Computed values

B1 NZr was studied in PBE+SOC, where its bulk modulus equals 240 GPa. In experiments on it, the bulk modulus is 248 GPa.

O4SiSn [R-3m] was studied in SevenNet-0+D3(BJ) (machine-learned potential), where its bulk modulus equals 101 GPa.

Within MACE-MPA-0+D3(BJ) (machine-learned potential), Hf2S8SnZr [P2/m] is found to have a bulk modulus of 45 GPa.

ZrMo3Si4 [Pmm2] was studied in PET-OMat-S (machine-learned potential) (remark: doubtful: it relaxed to a cell whose proportions differ from the given one's by over 8%), where its bulk modulus equals 167 GPa.

hawleyite (CdS) was studied in revPBE+D3(BJ), where its bulk modulus equals 60 GPa. Experimentally, CdS (P63mc) has a bulk modulus of 60.7 GPa.

Within CHGNet 0.3.0 (machine-learned potential), L12 Fe3Ge is found to have a bulk modulus of 105 GPa.

Within PET-OMat-S (machine-learned potential), CoCu7In4 [P-3m1] is found to have a bulk modulus of 106 GPa.

Within rev-vdW-DF2, r-BN [R3m] is found to have a bulk modulus of 140 GPa. Experimentally, it has a bulk modulus of 33.4 GPa (rhombohedral, energy-dispersive XRD).

Within MACE-MPA-0 (machine-learned potential), MoN2W [Pmm2] is found to have a bulk modulus of 439 GPa.

VSnS4 [P3m1] was studied in MACE-MPA-0+D3(BJ) (machine-learned potential), where its bulk modulus equals 45 GPa.

Within MACE-MPA-0 (machine-learned potential), RuO2 [Pa-3] is found to have a bulk modulus of 285 GPa. When RuO2 (Pa-3) is measured, the bulk modulus is 399 GPa (cubic Pa-3).

Within LDA, As2BiGa3 [I-4m2] is found to have a bulk modulus of 62 GPa.